Experimentally, YGa (Cmcm) has a volume of 23.79 Å³/atom (diffraction). Within r2SCAN meta-GGA, YGa (Cmcm, No. 63) is found to have an atomic volume of 23.9 A^3/atom.
ZrNi4Ag (F-43m, No. 216) (+2.4% biaxial strain in the (001) plane) was studied in PET-OMAD-S (machine-learned potential), where its atomic volume equals 13.1 A^3/atom.